DFT results

With EV93, we obtain for La3Li3Bi4 [I-43d] a hole effective mass m_h* harmonically averaged over directions of 0.437 m0.

Calculations on PbSnS2 [Amm2] (+2% biaxial strain parallel to (001)) with HISS yield a hole effective mass m_h* harmonically averaged over directions of 0.229 m0.

Calculations on CsSnH [P21/m] with vdW-DF yield a hole effective mass m_h* harmonically averaged over directions of 1.471 m0.

Calculations on Cd2Zn2S3Te [R3m] with HLE16 yield a hole effective mass m_h* harmonically averaged over directions of 0.451 m0.

With LDA, we obtain for C8H7BrO2Ru [P-1] (remark: doubtful) a hole effective mass m_h* harmonically averaged over directions of 7.455 m0.

Calculations on InBiV2O8 [I-4] with PBEsol yield a hole effective mass m_h* harmonically averaged over directions of 2.395 m0.

In experiments on unstrained GeS (orthorhombic layered, Pnma), the hole mass is 2.44 m_e (along c, 77 K, ARPES). Calculations on orthorhombic GeS [Pnma] (+5.4% shear strain between [010] and [001]) with HLE16 yield a hole effective mass m_h* harmonically averaged over directions of 1.214 m0 and a median photon energy hν for optical transitions of 4.699 eV.

Calculations on Sr2AgO2Br [R-3m] with r2SCAN (remark: doubtful) yield a hole effective mass m_h* harmonically averaged over directions of 5.735 m0.

With r2SCAN, we obtain for Zr3Pt4Sb4 [I-42m] (remark: doubtful) a hole effective mass m_h* harmonically averaged over directions of 0.494 m0.

With r2SCAN, we obtain for Pb4SnSTe4 [I4/mmm] a hole effective mass m_h* harmonically averaged over directions of 0.116 m0.

With r2SCAN, we obtain for Cu4Zn2SiGeS8 [C2] (+3% uniaxial strain along [010]) a hole effective mass m_h* harmonically averaged over directions of 0.769 m0, an elastic strain energy of 3.277 meV atom⁻¹ and an applied uniaxial stress (σ > 0 for tension) of 2.042 GPa.

With revTPSS, we obtain for Sc2Hg3Sb4 [P-43m] (+3.6% uniaxial strain along [110]) (remark: doubtful: the result may have an error that comes from the set-up or the analysis) a hole effective mass m_h* harmonically averaged over directions of 0.118 m0.